DFT results

Cu2ZrSSeTe (C2/m, No. 12), (001) face, 7.0 Å film by HSE06 → surface energy γ 0.31 J/m2
Ag7In3 (C2/m), (100) surface, 21.9 Å film by r²SCAN+D3(BJ)-ATM → theoretical bandgap energy 0.00 eV
HfS3 (P21/m) by r²SCAN+rVV10 → ΔE<sub>f</sub> -1.48 eV atom⁻¹
(010) HgSn<sub>2</sub>Pb<sub>2</sub>S<sub>5</sub> surface (Cm, #8), 6.2 Å thick film by HISS+SOC → theoretical lowest direct band-gap energy E<sub>dir</sub> 1.330 eV
(001) Pd<sub>2</sub>Ti surface (I4/mmm, #139), 17.2 Å thick film by r²SCAN+SOC → surface energy γ 1.80 J/m2
Hf2ZrIn3, (010) film, about 13 Å thick ({110} on the underlying tetragonal axes), with Ga for the outermost In by rMS-RPBEl → DOS within ~0.2 eV of E<sub>F</sub> 0.663 states/eV per atom
Au<sub>2</sub>Pd<sub>6</sub>Pt (C2/m, #12) by MACE-MPA-0 (machine-learned potential) (remark: without LO-TO splitting) → highest optical phonon frequency at Γ 178 cm⁻¹
(110) Ru<sub>4</sub>Y<sub>5</sub>Ca surface (P4/mmm, #123), 9.6 Å thick film by r2SCAN → theoretical bandgap energy 0.00 eV
FeK<sub>2</sub>C<sub>4</sub>O<sub>4</sub> (Fddd, #70) by r2SCAN → lattice parameter a 5.540 Å, b 11.51 Å, cell parameter along the c axis 22.94 Å [measured: a = 5.543, b = 11.557, c = 23.072 Å (diffraction, on the paper's own axes)]
Mg2RuH6 (Fm-3m), (111) surface, 11.4 Å film by HSE12 → E<sub>vac</sub> − E<sub>CBM</sub> 1.47 eV
PtReHf<sub>2</sub> (Cmmm, #65) by PET-OMat-S (machine-learned potential) → Hill shear modulus 83.80 GPa, polycrystalline Young's modulus (Hill) 219.0 GPa, c<sub>11</sub> 306.4 GPa, c<sub>12</sub> 130.2 GPa, c<sub>13</sub> 134.1 GPa, c<sub>33</sub> 288.3 GPa
CuY<sub>2</sub>As<sub>2</sub>, (11-20)-cut slab, ≈8-Å-thick layer, indices in the ordered crystal's lattice basis by PBEsol → lattice parameter a 7.063 Å, b 14.09 Å, mean distance to the closest neighbouring atom 2.618 Å, thickness between the outermost atoms 6.370 Å
magnesium carbodiimide (R-3m, #166), substitutional nickel on the magnesium site, 1 of 16 replaced by HSE06 → lattice parameter a 3.268 Å, cell parameter along the c axis 14.08 Å, average distance from the dopant site to its 6 nearest neighbors 2.162 Å, change in cell volume per atom -0.517 %
Zr6VGa2, (10-10) film, about 13 Å thick (on the ordered crystal's own axes), with Al for the outermost Ga by PBEsol → workfunction 3.71 eV
WNb<sub>2</sub>HfC<sub>3</sub> (R3m, #160) by r2SCAN → DOS within ~0.4 eV of E<sub>F</sub> 0.336 states/eV per atom
Co<sub>4</sub>VTi<sub>3</sub> (P4/mmm, #123), substitutional magnesium on the titanium site (14-fold site), 1 of 12 replaced by r2SCAN (remark: doubtful) → total spin magnetic moment of the cell 17.34 μB